tetragonal Rb5Lu(O2)4 (No. 82) by r2SCAN => volume 19.1 Å³ per atom
trigonal Cs3Sb2Br9 (No. 164) by r2SCAN => volume 38.6 Å³ per atom [measured: volume 37.80 Å³/atom (diffraction)]
rhombohedral Y4As2Te3 (No. 166) by r²SCAN+rVV10 => volume 30.1 Å³ per atom
tetragonal AuI (No. 138) by r²SCAN+D3 => volume 32.3 Å³ per atom [measured: volume 32.48 Å³/atom (diffraction)]
triclinic K3BaRhO5 (No. 1) by r2SCAN => volume 17.5 Å³ per atom
tetragonal MnU2O6 (No. 136) by r²SCAN+U => volume 14.2 Å³ per atom
hexagonal Hf2Pt3Al3 (No. 194) by PBE => volume 16.7 Å³ per atom
monoclinic LiBeB3N4 (No. 5) by r²SCANh => volume 9.7 Å³ per atom